- ordered Si0.5Ge0.5 (P63/mmc, no. 194): GFN1-xTB (tight binding) DOS within ~0.2 eV of E_F 0.495 states/eV per atom, average band velocity magnitude at E_F 6.307 10⁵ m/s, relative energy vs. the Cm polymorph 385.5 meV per atom
- O6 Sc2 Sn1 Zn1 (P-6m2, no. 187), at 2 GPa: hybrid DFT (HSE06) theoretical electronic band gap 1.64 eV
- Cd1 Ge2 O5 Sn1 (P3m1, no. 156): rev-vdW-DF2 heat of formation -1.09 eV per atom
- Mo1 Se1 Te1 (P63mc, no. 186), at 4 GPa: rev-vdW-DF2 theoretical electronic band gap 0.45 eV
- ordered SnS0.5Se1.5, nanosheet: DFT-LDA (remark: doubtful) ionisation energy 6.29 eV
- Cr1 Ge2 Si2 W1 (Amm2, no. 38), -2% biaxial strain in the (100) plane: DFT (PBE) E(ε) − E(0) 16.69 meV per atom, average in-plane normal stress (+ tensile, − compressive) -10.04 GPa
- ordered PbHf0.5Ti0.5O3 (Amm2, no. 38): SevenNet-0 (machine-learned potential) G_Hill 34.11 GPa, polycrystalline Young's modulus (Hill) 92.66 GPa
- RbCl (Fm-3m), on the lattice of RbBr: DFT (PBEsol) (remark: without LO-TO splitting) ω_max(Γ) 75 cm⁻¹; vs observed: RbCl (Fm-3m): highest zone-centre phonon = 118 cm⁻¹ (film, far-infrared transmission)
- N7 Nb5 Ta1 Ti1 (I4mm, no. 107), at 4 GPa: DFT (PBE) lattice parameter a 3.079 angstrom, lattice constant c 31.02 angstrom, ρ_calc 8.935 g/cm3, mean NN distance 2.159 angstrom, minimum first-shell distance around Ti 2.056 angstrom, longest Ti–neighbour distance in the first coordination sphere 2.177 angstrom
- Al1 Ca2 O6 Ta1 (P4/mmm, no. 123): MACE-MPA-0 (machine-learned potential) average volume per atom 11.9 Å³ per atom
- Hg7 S1 Se1 Te5 (Cm, no. 8): DFT-LDA minimum first-shell distance around Te 2.762 angstrom, longest Te–neighbour distance in the first coordination sphere 2.803 angstrom
- O5 Ti1 W1 (I4mm, no. 107), at 20 GPa: DFT (PBEsol) average volume per atom 14.2 Å³ per atom
- Hg2 O1 (Pn-3m, no. 224): DFT (r2SCAN) average volume per atom 23.3 Å³ per atom
- Pb4SnSe5 (I4/mmm), -2% biaxial strain in the (001) plane: RPBE E(ε) − E(0) 9.226 meV per atom, average in-plane normal stress (+ tensile, − compressive) -2.525 GPa
- Co3 Fe1 Pt2 (P3m1, no. 156): DFT-LDA magnetic moment 1.32 μ_B/atom
- Sr2BiTaO6 (P4/mmm): SevenNet-0 (machine-learned potential) average volume per atom 15.6 Å³ per atom
- GeSiN2O (P21): revPBE+D3(BJ)-ATM average volume per atom 12.7 Å³ per atom
- L21 MnCu2In: DFT (r2SCAN) B_0 112 GPa
- Ge1 Sb2 Se2 Te2 (R3m, no. 160), -1.6% biaxial strain in the (0001) plane: rev-vdW-DF2 lattice parameter a 4.095 angstrom, lattice constant c 40.62 angstrom, ρ_calc 6.159 g/cm3, mean NN distance 2.863 angstrom, minimum first-shell distance around Te 2.797 angstrom, longest Te–neighbour distance in the first coordination sphere 3.174 angstrom
- O6 Pb2 Sn1 Zr1 (Pmm2, no. 25), -1.5% uniaxial strain along [100]: mBJ hole conductivity effective mass (directional harmonic mean) 0.946 m0
- α-LiH2N (I-4), -3% biaxial strain in the (110) plane: DFT (r2SCAN) (remark: without LO-TO splitting) ω_max(Γ) 3523 cm⁻¹; vs observed: unstrained LiH2N (I-4): highest zone-centre phonon = 3332 cm⁻¹ (asymmetric N-H stretch)
- ordered CrW0.5Mo0.5N2 (P3m1, no. 156), P3m1 order with 4% unlike pairs: DFT-LDA (remark: doubtful: it includes the strain energy of another functional's geometry) heat of formation -0.77 eV per atom
- Hf1 O3 Pb1 (I4/m, no. 87): SevenNet-0 (machine-learned potential) heat of formation -2.57 eV per atom
- Al1 B1 P2 (Cmm2, no. 35): rev-vdW-DF2 DOS within ~0.2 eV of E_F 0.059 states/eV per atom